Computed values

hexagonal PbSi₂C₃ [P6₃mc], neutral carbon-site vacancy (VC) (next to 4 Si), 36-atom supercell, referenced to the pure elements by PET-OMat-S (machine-learned potential) -> energy of formation 2.9 eV
(100)-oriented orthorhombic NiPdGeSi surface [Pmn2₁], 3.5 Å thick film by PET-OMat-S (machine-learned potential) -> surface energy σ 1.1 J/m²
GdYGe2 [Amm2], (010) surface, 4.3 Å film by LDA+U (remark: doubtful) -> DOS within ~0.2 eV of E_F 0.855 states/eV per atom, spin polarisation near the Fermi level -8.49 %
In4TeSe2S [P3m1] by PBE+D3(BJ) -> lattice parameter a 4.057 Å, unit-cell edge length c 16.74 Å
monoclinic Pt₄K₂Se₃S₃ [Cm], neutral selenium-site vacancy (VSe) (site 1 of 2), supercell of 24 atoms by GGA-PBE -> mean outward relaxation of the nearest neighbours around the defect -0.108 Å, maximum displacement of a host atom from its unrelaxed position 0.378 Å
rhombohedral In₂C₃N₆ [R3̄c] by HSE06@PBE -> calculated E_g 3.3 eV
(110)-oriented tetragonal V₂CN surface [P4/mmm], 8.3 Å thick film by GGA-PBE -> surface energy σ 1.1 J/m²
orthorhombic Ta₂CN [Imm2] by PET-MAD-S 1.6 (machine-learned potential) -> mixing energy relative to TaC and TaN in the P6̄m2 structure -86.11 meV atom⁻¹
cesium silver antimony chloride double perovskite [Fm3̄m] by r²SCAN -> average volume per atom 31 A^3/atom; vs experimental value: volume 30.32 Å³/atom (213 K, diffraction)
PdTa2N3Br3 [Cm], sheet, 1 layer by PBE+D3(BJ) -> cleavage energy E_cl 0.4 J/m²
Bi2SSe2 [R-3m], sheet, 1 layer by HSE06 -> IP 6.4 eV
trigonal Sn₃TiO₈ [P3m1] by GGA-PBEsol -> average electron effective mass 0.50 mₑ
C-type yttrium oxide, neutral yttrium-site vacancy (VY) (site 1 of 2), supercell of 40 atoms by GGA-PBEsol -> net spin magnetic moment per cell 3 Bohr magnetons, maximum site-projected spin moment 0.298 Bohr magnetons
tetragonal TiZrSr₂O₆ [P4/mmm] by revPBE -> average volume per atom 14 A^3/atom
(110)-oriented L10-ordered GaMn surface, 11.5 Å thick film by GGA-PBEsol -> calculated E_g 0.0 eV
rhombohedral NbTaLi₂O₆ [R3] by HSE06@PBE -> calculated E_g 5.5 eV